DFT results

Q: What does r2SCAN+rVV10 give for Ge2Sb2Se6Sn (No. 160) (remark: doubtful: the average over energy may be far from the value at the Fermi level itself, and can even change the other way)?
A: The density of states within about 0.4 eV of the Fermi level is 0.157 states/eV per atom.

Task: estimate the PBE+U result for NaO10V4 (No. 12).
Answer: volume 13 Å³ per atom

Q: What does PBEsol give for GaMn3N (No. 221) (AFM, alternating (111) planes)?
A: The density is 7.910 g/cm³ and the mean distance to the nearest neighbour is 2.018 Å.

Q: What does PBEsol give for B2CdCo (No. 38) (at p = 5 GPa)?
A: The density of states within about 0.2 eV of the Fermi level is 0.518 states/eV per atom and the mean Fermi velocity is 3.038 10⁵ m/s.

Q: What does PBEsol give for chalcopyrite AgInS2 ((110) biaxial strain, ε = +1%)?
A: The energy relative to the unstrained cell is 1.129 meV/atom and the mean in-plane stress, positive in tension is 0.881 GPa.

In experiments on As2CdGe (chalcopyrite, I-42d) at ambient pressure, the density is 5.6 g/cm³ (pycnometric).
Q: What does LDA give for As2CdGe (No. 156) (at p = 2 GPa)?
A: The lattice constant a is 4.049 Å, the lattice constant c is 6.748 Å, the density is 5.803 g/cm³, the mean distance to the nearest neighbour is 2.431 Å and the mean distance from the Ge site to its 4 nearest neighbours is 2.479 Å.

Task: estimate the HSE06@PBE result for GeSi2O6 (C2) (+1.5% biaxial strain in the (100) plane, other dimensions held).
Answer: calculated band gap 6.2 eV

Q: What does PW91 give for MnFe3 (Pmm2)?
A: The volume is 10 Å³ per atom.

Q: What does PBE give for ordered Sr0.5Ca0.5Pt5 (No. 191) (keeping the BaSrPt10 lattice)?
A: The calculated band gap is 0.0 eV.

As measured, KSbO3 (R-3) has a volume of 15.11 Å³/atom (diffraction).
Task: estimate the CHGNet 0.3.0 (machine-learned potential) result for KSbO3 (R-3).
Answer: volume 16 Å³ per atom

Task: estimate the PBE+D3(BJ) result for As2Br2GaTa (No. 6).
Answer: lattice constant a 5.853 Å, lattice constant b 3.597 Å, lattice constant c 6.556 Å, density 6.764 g/cm³, mean distance to the nearest neighbour 2.594 Å and β of the conventional cell 94.70 °

Task: estimate the r2SCAN result for IrPdSi4Ti2 (No. 6).
Answer: density of states within about 0.2 eV of the Fermi level 0.487 states/eV per atom

Q: What does MACE-MPA-0 (machine-learned potential) give for Pb3S2Te2Zn (No. 123) (remark: without LO-TO splitting)?
A: The highest zone-center phonon is 153 cm⁻¹.

Q: What does PET-OMat-S (machine-learned potential) give for TiSi2C3 (P3m1) (-0.75% biaxial strain in the (0001) plane)?
A: The volume is 11 Å³ per atom.

Task: estimate the r2SCAN result for Pt2Zn3 (P63/mmc).
Answer: volume 17 Å³ per atom

In experiments on ILi (NaCl structure, Fm-3m), the band gap is 6.1 eV.
Task: estimate the HSE06 result for zinc-blende ILi.
Answer: calculated band gap 5.3 eV

Q: What does PBEsol give for Al4Ni3 (No. 12) (+2% [010] uniaxial strain, lateral dimensions fixed)?
A: The mean distance to the nearest neighbour is 2.404 Å, the shortest distance from Ni to its first shell of neighbours is 2.383 Å and the longest distance from Ni to its first shell of neighbours is 2.517 Å.

Q: What does r2SCAN give for Mg2GeSiO6 (Cc) (-2.4% biaxial strain in the (010) plane)?
A: The calculated smallest direct gap is 4.232 eV.

Q: What does GFN1-xTB (tight binding) give for SSeW (No. 187)?
A: The volume is 18 Å³ per atom.

Task: estimate the PBE result for GaAlN2 (P4/mmm) (-3% uniaxial strain along [001]) (remark: without LO-TO splitting).
Answer: highest zone-center phonon 688 cm⁻¹

Task: estimate the PBEsol result for H3In (No. 221).
Answer: density of states within about 0.4 eV of the Fermi level 0.123 states/eV per atom

Task: estimate the PBEsol result for Co2Fe3 (No. 139).
Answer: density of states within about 0.2 eV of the Fermi level 0.702 states/eV per atom, spin polarisation near the Fermi level -59.54 % and largest spin moment on one atom 2.683 μB

Task: estimate the PET-OMAD-S (machine-learned potential) result for HfPd2 (No. 139) ((001) biaxial strain, ε = +0.8%) (remark: without LO-TO splitting).
Answer: highest zone-center phonon 188 cm⁻¹

Q: What does r2SCAN give for HfTiO4 (P2/c)?
A: The volume is 10 Å³ per atom.

Q: What does HSE06@PBE give for a 2D sheet of ordered W0.75Mo0.25S1.75Te0.25 (in-plane strain: -2.4%, biaxial) (remark: doubtful)?
A: The electron affinity is 3.1 eV.

In experiments on Li2MnO2 (P-3m1), the volume is 9.38 Å³/atom (diffraction).
Task: estimate the PBEsol result for Li2MnO2 (No. 71) (remark: not the ground state; doubtful: the run may have ended in a false, metastable or unconverged electronic or spin state).
Answer: volume 10 Å³ per atom

Q: What does SevenNet-0 (machine-learned potential) give for Al2SnO5 (Cmcm)?
A: The formation energy is -2.5 eV per atom.

Q: What does LDA give for Ti6AlSiC4 (P-6m2) (+2% biaxial strain in the (0001) plane)?
A: The density of states within about 0.4 eV of the Fermi level is 0.312 states/eV per atom.

Task: estimate the GFN1-xTB (tight binding) result for C7Sn (No. 215).
Answer: elastic constant C44 232.8 GPa, Poisson's ratio (Hill average) 0.280, Vickers hardness (empirical estimate) 27.84 GPa, longitudinal speed of sound in a polycrystal 10.37 km/s, transverse speed of sound in a polycrystal 5.733 km/s and elastic Debye temperature 971.3 K

Q: What does PBE give for Ge8Ni5Sc9 (No. 71)?
A: The volume is 17 Å³ per atom.

Q: What does PBE give for SiTa (No. 109)?
A: The elastic constant C13 is 127.4 GPa, the elastic constant C33 is 214.3 GPa, the elastic constant C44 is 31.26 GPa, the Poisson's ratio (Hill average) is 0.378, the longitudinal speed of sound in a polycrystal is 4.748 km/s and the transverse speed of sound in a polycrystal is 2.105 km/s.

Q: What does PBEsol give for a 2D sheet of NbSe2 (uniaxially strained in-plane by +2.4%, normal to a shortest lattice vector, remaining dimensions unchanged)?
A: The mean distance to the nearest neighbour is 2.590 Å, the height between the outermost atoms is 3.314 Å, the shortest distance from Nb to its first shell of neighbours is 2.590 Å and the longest distance from Nb to its first shell of neighbours is 2.605 Å.